DFT results

DFT-LDA run on bcc Mo finished: density of states N(E) averaged over approximately EF ± 0.4 eV = 0.670 states/eV per atom, direction-averaged ωp = 9.087 eV, direction-averaged resistivity scaling figure of merit (ρ0λ) = 5.639 10⁻¹⁶ Ω m²; vs experimental value: plasma energy 7.5 eV; Mo (Im-3m): product of resistivity and mean free path 6.2 10⁻¹⁶ Ω m² (film, 295 K, by Fuchs' model, Fuchs-Sondheimer fit of resistivity against thickness)
optB88-vdW run on Cu4Ni2Sn3Sb3 (R32, No. 155), (11-20) in-plane biaxial strain of +3% finished: density of states N(E) averaged over approximately EF ± 0.4 eV = 0.422 states/eV per atom
WC run on HfMn2Cu2Zn (Imm2, No. 44) finished: density of states N(E) averaged over approximately EF ± 0.4 eV = 0.839 states/eV per atom
DFT-LDA run on Ta3Nb2W (Cmmm, No. 65) finished: density of states N(E) averaged over approximately EF ± 0.4 eV = 1.190 states/eV per atom
DFT (PBEsol) run on Gd3YIr6Ga2 (R3m) finished: density of states N(E) averaged over approximately EF ± 0.4 eV = 0.639 states/eV per atom, spin polarization near the Fermi level = -1.11 %, frequency of the highest optical mode at Γ in the computed cell = 277.4 1/cm, maximum site-projected spin moment = 6.982 Bohr magnetons, alloy formation enthalpy from the R-3m parent compounds Y2Ir3Ga and Gd2Ir3Ga = 0.482 meV atom⁻¹
r2SCAN meta-GGA run on Cr2NiAu3Pd2 (Fmmm) finished: density of states N(E) averaged over approximately EF ± 0.4 eV = 0.762 states/eV per atom, spin polarization near the Fermi level = 77.83 %, modulus of rigidity (Hill average) = 56.28 GPa, Young's modulus E in the Hill approximation = 150.4 GPa, frequency of the highest optical mode at Γ in the computed cell = 225.5 1/cm, maximum site-projected spin moment = 3.736 Bohr magnetons
DFT-LDA run on Ta5TiN6 (Imm2, No. 44) finished: density of states N(E) averaged over approximately EF ± 0.4 eV = 0.133 states/eV per atom
DFT (PBEsol) run on antiperovskite Mn3SnN finished: density of states N(E) averaged over approximately EF ± 0.4 eV = 0.931 states/eV per atom, spin polarization near the Fermi level = -21.68 %, maximum site-projected spin moment = 0.787 Bohr magnetons; vs experimental value: ordered moment 2.5 μB (powder, for Mn, 250 K, neutron diffraction)
DFT (PBEsol) run on Ag3In3TeSe5 (Cm, No. 8) finished: density of states N(E) averaged over approximately EF ± 0.4 eV = 0.359 states/eV per atom, modulus of rigidity (Hill average) = 23.16 GPa, Young's modulus E in the Hill approximation = 62.41 GPa, frequency of the highest optical mode at Γ in the computed cell = 162.6 1/cm, alloy formation enthalpy from the R-3m parent compounds AgInSe2 and AgInTe2 = 6.145 meV atom⁻¹, isotropic Poisson ratio (VRH) = 0.348
vdW-DF-cx run on AlB2-type TaB2 finished: density of states N(E) averaged over approximately EF ± 0.4 eV = 0.335 states/eV per atom
HISS run on NiPtAu8 (P4/m, No. 83) (remark: doubtful: the average over energy may be far from the value at the Fermi level itself, and can even change the other way) finished: density of states N(E) averaged over approximately EF ± 0.4 eV = 0.309 states/eV per atom
WC run on La5Ta2O12 (C2/m, No. 12) (remark: doubtful: a missing or small moment may come from starting with too little spin, or none) finished: density of states N(E) averaged over approximately EF ± 0.4 eV = 0.100 states/eV per atom